Calculated properties

compound; symmetry; case; theory; remark; result; experiment
AlIn5N4P2; R3; -; rMS-RPBEl; -; N(E) within ~0.4 eV of EF 0.101 states/eV per atom; -
Ru2BC3; Fmm2; -; HSE12s; -; N(E) within ~0.4 eV of EF 0.299 states/eV per atom; -
V3Se (vanadium selenide); I-42m; +1.5% uniaxial deformation along [001]; GGA-PBEsol; -; "N(E) within ~0.4 eV of EF 0.941 states/eV per atom; energy difference ΔE with respect to the unstrained lattice 2.099 meV atom⁻¹; axial stress under uniaxial loading (tensile positive) 3.155 GPa"; -
Re2W2S3Te5; P3m1; -; r²SCAN+rVV10; -; "N(E) within ~0.4 eV of EF 0.307 states/eV per atom; spin polarization near the Fermi level 29.59 %; maximum local spin moment 0.782 μB"; -
PbSn2HgSe4 (lead tin mercury selenide); Imma; 62% unlike-species pairs, Imma ordering; HSE; doubtful; N(E) within ~0.4 eV of EF 0.145 states/eV per atom; -
V2NbS2Se4; P3m1; magnetic moments reversed on every other (11-20) plane; HLE17; doubtful: the average over energy may be far from the value at the Fermi level itself, and can even change the other way; N(E) within ~0.4 eV of EF 0.640 states/eV per atom; -
NiGaSe2 (nickel gallium selenide); Pmn21; -; SOGGA; -; N(E) within ~0.4 eV of EF 0.624 states/eV per atom; -
Mn-Ni compound MnNi5; Imm2; -; r²SCAN; not the ground state; "N(E) within ~0.4 eV of EF 1.200 states/eV per atom; spin polarization near the Fermi level -59.23 %; maximum local spin moment 3.822 μB"; -
Tl2PbSe3 (thallium lead selenide); P-1; same cell size and shape as Tl2GeSe3; r²SCAN; -; N(E) within ~0.4 eV of EF 0.236 states/eV per atom; -
Y4RuNi3; I4/mmm; I4/mmm order with 42% unlike pairs; OFR2; -; N(E) within ~0.4 eV of EF 0.633 states/eV per atom; -
Y-Mn-Ga compound YMn3Ga9; C2/m; -1.5% uniaxial deformation along [001]; GGA-PBEsol; -; "N(E) within ~0.4 eV of EF 0.623 states/eV per atom; spin polarization near the Fermi level -12.37 %; maximum local spin moment 1.755 μB; energy difference ΔE with respect to the unstrained lattice 1.291 meV atom⁻¹; axial stress under uniaxial loading (tensile positive) -1.914 GPa"; -
Hf12Te3S; P1; -; HSE; -; N(E) within ~0.4 eV of EF 0.477 states/eV per atom; -
W5CoRu5Pt; Imm2; -; r²SCAN+rVV10; -; N(E) within ~0.4 eV of EF 0.794 states/eV per atom; -
W2Re2S5Te3; P3m1; -2% biaxial strain in the (0001) plane; SCAN+rVV10; -; "N(E) within ~0.4 eV of EF 0.309 states/eV per atom; energy difference ΔE with respect to the unstrained lattice 12.21 meV atom⁻¹; mean in-plane normal stress in the tension-positive convention -4.974 GPa"; -
GePbC2; P3m1; at 2 GPa; r²SCAN+rVV10; -; N(E) within ~0.4 eV of EF 0.111 states/eV per atom; -
EuNi4Sb2 (europium nickel antimonide); I4/mcm; -; r²SCAN; -; "N(E) within ~0.4 eV of EF 1.447 states/eV per atom; spin polarization near the Fermi level 56.65 %; maximum local spin moment 6.846 μB; total energy with respect to the R-3m structure -1.75 meV atom⁻¹"; -
Pt-Pd-Co compound Pt5PdCo6; Immm; (001) in-plane biaxial strain of +1.6%; GGA-PBEsol; -; "N(E) within ~0.4 eV of EF 1.175 states/eV per atom; spin polarization near the Fermi level -58.86 %; maximum local spin moment 1.900 μB; mean in-plane normal stress in the tension-positive convention 4.683 GPa"; -
FeCa2O3Cl; P4/nmm; -; r²SCAN; -; "N(E) within ~0.4 eV of EF 0.143 states/eV per atom; spin polarization near the Fermi level -56.01 %; maximum local spin moment 3.944 μB"; ordered moment = 3.89 μB (for Fe, 4 K, neutron powder diffraction)
MgFe2B2 (magnesium iron boride); I4/mmm; -; LDA; -; "N(E) within ~0.4 eV of EF 0.559 states/eV per atom; maximum local spin moment 1.193 μB; E_MCA (positive: easy axis, negative: easy plane) 0.087 meV atom⁻¹; magnetocrystalline anisotropy energy per unit volume (positive values favor an easy axis) 1.476 MJ/m³; M_orb for the most magnetic atomic species 0.039 μB"; -
Ta3Si5C8; P3m1; -; mBEEF; -; N(E) within ~0.4 eV of EF 0.291 states/eV per atom; -
Ga2AlN2Sb; P63mc; -; r²SCAN+rVV10; doubtful; N(E) within ~0.4 eV of EF 0.180 states/eV per atom; -
MnN (manganese nitride); I4/mmm; (100) in-plane biaxial strain of +2%; r²SCAN; -; "N(E) within ~0.4 eV of EF 0.302 states/eV per atom; maximum local spin moment 3.529 μB; energy difference ΔE with respect to the unstrained lattice 10.49 meV atom⁻¹; mean in-plane normal stress in the tension-positive convention 8.853 GPa"; unstrained MnN (θ, tetragonally distorted rocksalt, I4/mmm): ordered moment = 3.3 μB (for Mn, 298 K, neutron powder diffraction)
TaNb2Ni2Al7; Cm; +3% uniaxial strain along [010]; BEEF-vdW; -; "N(E) within ~0.4 eV of EF 0.643 states/eV per atom; energy difference ΔE with respect to the unstrained lattice 9.485 meV atom⁻¹; axial stress under uniaxial loading (tensile positive) 6.555 GPa"; -
AgAu3O4 (silver gold oxide); P-1; 57% unlike-species pairs, P-1 ordering; LDA; -; N(E) within ~0.4 eV of EF 0.376 states/eV per atom; -